Computed values

CaF2 [Fm-3m], -2.25% uniaxial strain along [111] | DFT-LDA | calculated minimum direct band gap: 7.739 eV [measured: unstrained CaF2 (Fm-3m): smallest direct gap 12.1 eV (far-UV reflectance)]
monoclinic In2GaP2Sb [Cm, #8] | r2SCAN meta-GGA | lowest zone-centre optic mode frequency (negative when imaginary): 51.66 cm-1 | mean phonon thermal conductivity κph at a temperature of 300 K: 16.30 W/m-K | direction-averaged lattice contribution to the thermal conductivity at 300 K with every element isotopically pure: 16.50 W/m-K
HfPdZnSi2 [I-4m2] | r2SCAN meta-GGA | phonon contribution to the basal-plane electrical resistivity at 300 K: 35.64 μΩ-cm | e-ph resistivity at 300 K (I ∥ c): 43.01 μΩ-cm | electron-phonon mass enhancement parameter λ: 0.331 | electron MFP at 300 K: 9.675 nm
tetragonal Si2C3 [I-4m2, #119] | DFT (PBEsol) | lowest zone-centre optic mode frequency (negative when imaginary): 222.7 cm-1 | mean phonon thermal conductivity κph at a temperature of 300 K: 72.54 W/m-K | lattice thermal conductivity κ⊥ (normal to c) at 300 K: 78.45 W/m-K | direction-averaged lattice contribution to the thermal conductivity at 300 K with every element isotopically pure: 76.92 W/m-K
Cs3RbCu2P2 [Pm], -2.4% biaxial strain in the (100) plane | r2SCAN meta-GGA | atomic volume: 31.7 Å3/atom
orthorhombic BaCuO2 (barium cuprate) [Cmcm, #63] | HSE06 hybrid DFT | largest local magnetic moment (spin contribution): 0.636 μ_B
rhombohedral CdZn4Se4Te [R3m, #160], biaxial ε∥ = -1.6%, (11-20) plane | r2SCAN meta-GGA | atomic volume: 24.5 Å3/atom
InSb-IV [Cmcm], -1.2% uniaxial strain along [100] | r2SCAN meta-GGA (remark: doubtful: it relaxed to a cell whose proportions differ from the given one's by over 8%) | calculated band gap Eg: 0.00 eV [measured: unstrained InSb (F-43m): band gap 0.17 eV (298 K)]
hexagonal BaZnBO3F [P-6, #174] | r2SCAN+D3(BJ)-ATM (remark: without LO-TO splitting) | ω_max(Γ): 1257 cm-1
calcium ferrite-type strontium indate, +2.4% uniaxial deformation along [001], cell otherwise fixed | DFT (PBEsol) | strain energy: 5.359 meV atom⁻¹ | stress along the uniaxial loading direction (positive for tension): 5.310 GPa
rhombohedral Zr2InAs [R3m, #160] | HSEsol | calculated band gap Eg: 0.00 eV
monoclinic Cd2Ge2PSbAs2 [C2, #5] | r2SCAN meta-GGA | largest normal-mode wavenumber at the simulation cell's Brillouin-zone center: 349.4 cm-1
tetragonal Au2HgGeTe4 [I-42m, #121], under uniaxial strain of -1% in the [100] direction | PET-MAD-S 1.6 (machine-learned potential) | atomic volume: 31.7 Å3/atom
tetragonal Al2SiS [I-42d, #122], under uniaxial strain of -1% in the [100] direction | PET-MAD-S 1.6 (machine-learned potential) | mean phonon thermal conductivity κph at a temperature of 300 K: 26.22 W/m-K | lattice thermal conductivity κ⊥ (normal to c) at 300 K: 26.70 W/m-K | κL along the c axis at 300 K: 25.25 W/m-K | direction-averaged lattice contribution to the thermal conductivity at 300 K with every element isotopically pure: 26.43 W/m-K
hexagonal CaCuP [P6_3/mmc, #194] | r2SCAN meta-GGA | ΔHf: -0.99 eV per atom
trigonal InGa2Al3P6 [P3m1, #156] | DFT (PBEsol) (remark: doubtful) | average electron effective mass: 0.16 m_e
trigonal Cs2KI3 [P-3m1, #164] | MS0 | calculated band gap Eg: 4.62 eV
rhombohedral VMo2N3 [R32, #155] | revTPSS | DOS near EF (about ±0.4 eV): 0.526 states/eV per atom
monoclinic ZrTaC [C2/m, #12] | PET-OMAD-S (machine-learned potential) | atomic volume: 15.2 Å3/atom
ScAgS2 [P3m1] | HLE17 | average electron effective mass: 1.26 m_e
MgLaAuP2 [P3m1] | r2SCAN meta-GGA | average electron effective mass: 0.45 m_e
Li2PtSn [F-43m] | AM05 | atomic volume: 15.4 Å3/atom
rhombohedral BaBi2B2O7 [R32, #155] | r2SCAN meta-GGA | directionally averaged hole effective mass (harmonic mean): 1.320 m_e
antiperovskite Mg3NBi | vdW-DF-cx | calculated minimum direct band gap: 1.004 eV
tetragonal Cs2RhF5 [P4/mmm, #123] | DFT (PBEsol) | bulk modulus B: 25 GPa
hexagonal ZrP2 (zirconium diphosphide) [P6/mmm, #191], constrained to the ZrGa2 lattice | rMS-RPBEl | DOS near EF (about ±0.2 eV): 0.524 states/eV per atom | Fermi-surface average of vF: 7.689 10⁵ m/s
tetragonal TiIrRhSn [I-4m2, #119] | AM05 | ΔHf: -0.69 eV per atom
monoclinic HfSn2Se5Te [Cm, #8], constrained to the HfPt2Se5Te lattice | HSE06 hybrid DFT | calculated minimum direct band gap: 0.762 eV
HfTiSnO6 [P312], at 4.5 GPa | DFT (PBEsol) | lowest zone-centre optic mode frequency (negative when imaginary): 63.05 cm-1 | ε∞ (isotropic average): 5.579 | directionally averaged long-wavelength refractive index: 2.362 | refractive index difference ne − no: -0.226
Ta3VN2 [P3m1] | HSEsol+SOC | calculated band gap Eg: 0.00 eV
trigonal CrTiSi3C5 [P3m1, #156] | r2SCAN meta-GGA | ΔHf: -0.11 eV per atom
tetragonal W3B2 [P4/mbm, #127] | HSE06 hybrid DFT | C33: 578.8 GPa | C44: 237.1 GPa | Hill-averaged Poisson ratio: 0.262 | longitudinal acoustic velocity (polycrystalline average): 6.149 km/s | speed of sound (shear waves, polycrystal): 3.491 km/s | elastic-constant Debye temperature TD: 513.4 K